Simulation summary

We ran HSE06 hybrid DFT on a sheet of GeBiSbTe4 (+1.2% biaxial strain in its plane) (remark: doubtful) and found that its ionization potential is 5.62 eV.
We ran GFN1-xTB (tight binding) on In$_{4}$N$_{3}$As [#38] (under biaxial strain of +1% in the (010) plane) and found that its V/N is 19.6 Å3/atom.
When LuInGa$_{2}$O$_{6}$ [#164] is calculated with MACE-MPA-0 (machine-learned potential), the formation enthalpy is -2.41 eV atom⁻¹.
We ran DFT-LDA on a sheet of BiSbGa$_{2}$Te$_{6}$ (biaxially strained in plane by +6%) (remark: doubtful) and found that its ionization potential is 5.27 eV.
When ordered Ga$_{0.4}$Al$_{0.6}$As [#160] is calculated with PET-OMAD-S (machine-learned potential), the bulk modulus K is 66 GPa.
When a sheet of ordered MoS$_{0.5}$Se$_{1.5}$ (uniaxially strained by +4% along a shortest lattice vector) is calculated with rev-vdW-DF2 (remark: doubtful), the ionization potential is 5.36 eV.
We ran DFT (PBE) on rock-salt CsF (under biaxial strain of +2% in the (001) plane) and found that its lowest zone-center optical phonon frequency (negative if imaginary) is 80.48 cm^-1.
When AuTeI [#14] (under biaxial strain of -1.5% in the (010) plane) is calculated with PBE+D3(BJ), the strain energy E$_{s}$ is 1.324 meV per atom and the average in-plane stress (tensile positive) is -0.440 GPa.
We ran SevenNet-0 (machine-learned potential) on L12 PtFe3 [Pm-3m] and found that its V/N is 13.1 Å3/atom. In experiments on it, the volume is 12.97 Å³/atom (diffraction).
We ran DFT (PBEsol) on chalcopyrite CuInSe2 [I-42d] (+0.75% shear strain between [100] and [001]) (remark: doubtful) and found that its stress in shear is 0.236 GPa.
We ran HSE06 hybrid DFT on HfZr$_{2}$TiS$_{8}$ [#115] and found that its theoretical minimum direct band gap is 1.230 eV.
We ran RPBE on Sb$_{2}$POI [#129] (remark: doubtful) and found that its density of states within about 0.2 eV of the Fermi energy is 0.076 states/eV per atom.
We ran DFT-LDA on CoAl$_{2}$ [#164] and found that its V/N is 12.8 Å3/atom.
We ran DFT (PBE) on NiAs-type PtSb [P63/mmc] (+1% biaxial strain in the (11-20) plane) and found that its unit cell dimension a is 4.246 Å, its unit cell dimension c is 5.592 Å, its volumetric mass density is 12.19 g/cm³, its avg. NN distance r$_{NN}$ is 2.801 Å, its shortest bond length from Sb to its first coordination sphere is 2.806 Å and its longest Sb–neighbour distance in the first coordination sphere is 2.818 Å. In experiments on unstrained PtSb (P63/mmc), a = 4.126, c = 5.481 Å (diffraction).
When In$_{2}$AlP$_{2}$Sb [#119] (fixed In$_{2}$AlAs$_{2}$Sb cell) is calculated with PET-MAD-S 1.6 (machine-learned potential), the lowest zone-center optical phonon frequency (negative if imaginary) is 54.01 cm^-1.
We ran bond-order (force field) on zinc-blende CdSe [#216] (+1% [110] uniaxial strain) and found that its strain energy E$_{s}$ is 0.460 meV per atom and its uniaxial stress (tension positive) is 0.524 GPa.
We ran PET-OMAD-S+D3(BJ) (machine-learned potential) on Li$_{5}$AgCl$_{6}$ [#12] (under biaxial strain of -2% in the (010) plane) and found that its V/N is 15.8 Å3/atom.
We ran DFT (PBEsol) on Sn$_{2}$GeSiO$_{8}$ [#82] and found that its formation enthalpy is -1.92 eV atom⁻¹.
We ran DFT (PBEsol) on Ni$_{4}$SiTi$_{3}$ [#6] and found that its volumetric mass density is 6.722 g/cm³, its avg. NN distance r$_{NN}$ is 2.405 Å, its unit cell dimension a is 4.962 Å, its cell length b is 4.041 Å, its unit cell dimension c is 5.008 Å and its β angle of the conventional unit cell is 91.25 deg.
When NbP [P-6m2] (-0.75% biaxial strain in the (10-10) plane) is calculated with WC+SOC, the density of states within about 0.2 eV of the Fermi energy is 0.319 states/eV per atom and the mean Fermi velocity ⟨v$_{F}$⟩ is 3.061 10⁵ m/s.
When wurtzite AlAs [P63mc] is calculated with PBE0@PBE, the theoretical band gap E$_{g}$ is 3.03 eV. As measured, AlAs (F-43m) has a band gap of 2.16 eV (298 K).
When PtCoSi$_{4}$ [#123] is calculated with SevenNet-l3i5 (machine-learned potential), the C$_{44}$ is 40.43 GPa.
We ran revPBE+D3(BJ) on SnSi$_{3}$C$_{2}$Ge$_{2}$ [#156] (remark: without LO-TO splitting) and found that its top zone-centre optical mode is 735 cm^-1.
When YIn2Ga9N12 [P1] (-3% biaxial strain in the (010) plane) is calculated with DFT (PBE), the longest In–neighbour distance in the first coordination sphere is 2.173 Å and the out-of-plane strain normal to (010) is 2.346 %.
When Al3B5N8 [Pmm2] is calculated with rev-vdW-DF2, the unit cell dimension a is 5.447 Å, the cell length b is 6.535 Å, the unit cell dimension c is 4.824 Å, the volumetric mass density is 2.389 g/cm³ and the avg. NN distance r$_{NN}$ is 1.515 Å.
When paratellurite (TeO$_{2}$) is calculated with DFT (PBE), the V/N is 15.7 Å3/atom. Measurements on TeO2 (P43212) find a volume of 14.70 Å³/atom (diffraction).
We ran AM05 on NiAs-type ScTe [#194] (under biaxial strain of +2% in the (0001) plane) and found that its density of states within about 0.2 eV of the Fermi energy is 0.759 states/eV per atom, its strain energy E$_{s}$ is 3.844 meV per atom and its average in-plane stress (tensile positive) is 1.134 GPa.
We ran DFT-LDA on ordered Ga$_{0.5}$Al$_{0.5}$As [#156] and found that its C$_{33}$ is 159.1 GPa, its C$_{44}$ is 34.88 GPa, its ν$_{H}$ is 0.256, its Vickers hardness (empirical model) is 6.514 GPa, its aggregate compressional wave velocity V$_{P}$ is 5.348 km/s and its aggregate shear-wave velocity V$_{S}$ is 3.064 km/s.
We ran r2SCAN meta-GGA on GeSb$_{2}$S$_{4}$ [#166] and found that its density of states within about 0.2 eV of the Fermi energy is 0.394 states/eV per atom.
We ran B3LYP on LiBiV$_{2}$O$_{7}$ [#5] (+1.6% [001] uniaxial strain) and found that its theoretical band gap E$_{g}$ is 3.85 eV.
We ran GLLB-SC on ordered W$_{0.5}$Mo$_{0.5}$O$_{3}$ [#99] (+0.8% [100] uniaxial strain) and found that its theoretical minimum direct band gap is 1.493 eV.
When sederholmite (NiSe) (external pressure of 2.5 GPa) is calculated with DFT-LDA, the V/N is 14.1 Å3/atom. Measurements on NiSe (P63/mmc) at ambient pressure find a volume of 15.51 Å³/atom (diffraction).